At the DFT-HSE06 level, Al4YSr (space group F-43m) ((110) plane strained biaxially by -1%) shows a calculated bandgap energy of 0.00 eV.
At the revPBE0 level, CaSbNO2 (space group Ima2) shows a calculated bandgap energy of 2.18 eV.
At the DFT-PBEsol level, Sc3In3HfSe8 (space group R-3m) shows an enthalpy of formation of -1.22 eV/atom.
At the DFT-HSE06 level, MoWNbTa (space group P4mm) shows a calculated bandgap energy of 0.00 eV.
Experimentally, Cs2ZrCl6 (Fm-3m) has a volume of 31.50 Å³/atom (diffraction). At the HSE12+SOC level, Cs2ZrCl6 (space group P-3m1) shows an atomic volume of 32.7 Å³/atom.
At the DFT-PBEsol level, Sc4HfTiCo6 (space group I4/mmm) shows a lowest optical phonon frequency at Γ (imaginary shown as negative) of 85.62 cm⁻¹.
In experiments on CuYOSe (P4/nmm), the optical gap is 2.58 eV (tetragonal, powder, direct, diffuse reflection). According to DFT-HSE06, CuYOSe (space group P4/nmm) has a calculated minimum direct band gap of 2.610 eV.
At the GW (G0W0 from r2SCAN) level, Cd2BeTe3 (space group P3m1) ((0001) plane strained biaxially by -1.2%) shows a calculated minimum direct band gap of 2.027 eV.
According to DFT-PBEsol, MgTiSe3 (space group R-3) has an enthalpy of formation of -1.09 eV/atom.
At the DFT-PBEsol level, InNa3P2 (space group Ibam) ((001) plane strained biaxially by -2%) shows a ΔE vs. the undeformed cell of 2.341 meV/atom and an avg. in-plane stress (+ = tension) of -0.759 GPa.
According to N12, ordered Ga0.5Al0.5P (space group R3m) (+1.5% biaxial (0001) strain at constant perpendicular cell length) (remark: without LO-TO splitting) has a highest optical phonon frequency at Γ of 436 cm⁻¹.
According to SevenNet-l3i5 (machine-learned potential), KCs2OBr (space group P4/mmm) (remark: without LO-TO splitting) has a highest optical phonon frequency at Γ of 221 cm⁻¹.